Calculated properties

1. TiMo (space group Cmmm): DFT (LDA) density of states N(E) averaged over approximately E$_F$ ± 0.2 eV 1.078 states/eV per atom, mean Fermi speed 4.894 10⁵ m/s
2. ScAg$_2$Al (space group Fm$\bar{3}$m): PET-OMAD-S (machine-learned potential) incompressibility 97 GPa
3. TiRuAgGa (space group I$\bar{4}$m2): DFT-PBEsol elastic stiffness c13 137.6 GPa, elastic stiffness c33 235.9 GPa, elastic stiffness c44 63.66 GPa, polarization-averaged intraband plasma energy 4.486 eV, in-plane Drude plasma frequency 4.652 eV, ħω_p,c 4.134 eV
4. InAlN$_2$ (space group P3m1), -2.4% biaxial strain in the (10-10) plane: CHGNet 0.3.0 (machine-learned potential) atomic volume 13 Å3/atom
5. TiSiO$_4$ (space group I$\bar{4}$m2): DFT-PBEsol Voigt–Reuss–Hill shear modulus 25.93 GPa, isotropic Young's modulus in the Voigt–Reuss–Hill (VRH) scheme 72.44 GPa, VRH Poisson's ratio 0.397, polycrystalline longitudinal sound velocity 8.972 km s⁻¹, aggregate shear-wave velocity V$_S$ 3.711 km s⁻¹
6. fcc Cu, at 1.5 GPa: DFT-PBEsol incompressibility 172 GPa; vs measured: Cu (Fm-3m) at ambient pressure: bulk modulus = 137 GPa
7. L10 AuCu (space group P4/mmm), +0.5% biaxial strain in the (001) plane: PET-OMat-S (machine-learned potential) atomic volume 15 Å3/atom; vs measured: unstrained AuCu (P4/mmm): volume = 14.39 Å³/atom (diffraction)
8. SrGaSiH (space group P3m1): DFT-PBEsol incompressibility 56 GPa
9. cubic Rb$_2$Se: DFT-PBEsol VRH Poisson's ratio 0.303, polycrystalline longitudinal sound velocity 2.744 km s⁻¹, aggregate shear-wave velocity V$_S$ 1.459 km s⁻¹, θ$_D$ from the mean sound velocity 139.7 K
10. rhombohedral YOF (space group R-3m): DFT-PBEsol lowest optical phonon frequency at Γ (imaginary shown as negative) 136.8 cm⁻¹
11. CaSi$_2$ (space group I4/mmm): SCAN formation enthalpy 0.1 eV per atom; vs measured: CaSi2 (C12, R-3m): formation enthalpy = -151 kJ/mol (298 K)
12. zinc blende AlP, -1% biaxial strain in the (001) plane: PBE0 calculated direct band gap 4.985 eV; vs measured: unstrained AlP (zincblende, F-43m): smallest direct gap = 3.58 eV (300 K)
13. TiMoC (space group R3m): MACE-MPA-0 (machine-learned potential) (remark: without LO-TO splitting) highest optical phonon frequency at Γ 502 cm⁻¹
14. fcc Ir, at 5 GPa: DFT-PBEsol e-ph coupling constant 0.382, electron mean free path λ (300 K) 9.663 nm; vs measured: Ir (Fm-3m) at ambient pressure: electron–phonon coupling constant = 0.34 (by McMillan's formula, from Tc and Debye temperature with mu* = 0.13)
15. rock salt ZrC (space group Fm$\bar{3}$m), -1.5% uniaxial strain along [110]: DFT-PBE atomic volume 13 Å3/atom; vs measured: unstrained ZrC (Fm-3m): volume = 12.98 Å³/atom (298 K, diffraction)
16. AlB2-type ZrB$_2$: DFT-r2SCAN formation enthalpy -1.1 eV per atom; vs measured: formation enthalpy = -78 kcal/mol (hexagonal)
17. rock-salt BaSe (space group Fm-3m): DFT-PBEsol Voigt–Reuss–Hill shear modulus 22.79 GPa, isotropic Young's modulus in the Voigt–Reuss–Hill (VRH) scheme 57.55 GPa, elastic stiffness c11 93.53 GPa, elastic stiffness c12 13.78 GPa, elastic stiffness c44 15.39 GPa
18. β1-Cu$_3$Al (space group Fm$\bar{3}$m): DFT-PBE atomic volume 13 Å3/atom
19. L12 LiAl$_3$: PET-OMat-S (machine-learned potential) Voigt–Reuss–Hill shear modulus 31.34 GPa, isotropic Young's modulus in the Voigt–Reuss–Hill (VRH) scheme 79.47 GPa, elastic stiffness c11 99.45 GPa, elastic stiffness c12 35.80 GPa, elastic stiffness c44 31.03 GPa, VRH Poisson's ratio 0.268
20. HfZr$_2$NbN$_4$ (space group P$\bar{6}$m2): DFT-r2SCAN formation enthalpy -1.7 eV per atom
21. B11 TiAg: PET-OMAD-S (machine-learned potential) atomic volume 17 Å3/atom; vs measured: TiAg (P4/mmm): volume = 17.17 Å³/atom (diffraction)
22. rhombohedral Al$_4$C$_3$ (space group R$\bar{3}$m), at 8 GPa: DFT-r2SCAN calculated direct band gap 2.372 eV
23. GaBPSb (space group P3m1), +3% biaxial strain in the (0001) plane, other dimensions held: GLLB-SC harmonic mean of the directional hole effective masses 0.213 m_e
24. VGeSi (space group I4mm): PET-OMAD-S (machine-learned potential) elastic stiffness c44 154.9 GPa, VRH Poisson's ratio 0.208, polycrystalline longitudinal sound velocity 7.035 km s⁻¹, aggregate shear-wave velocity V$_S$ 4.273 km s⁻¹, θ$_D$ from the mean sound velocity 592.5 K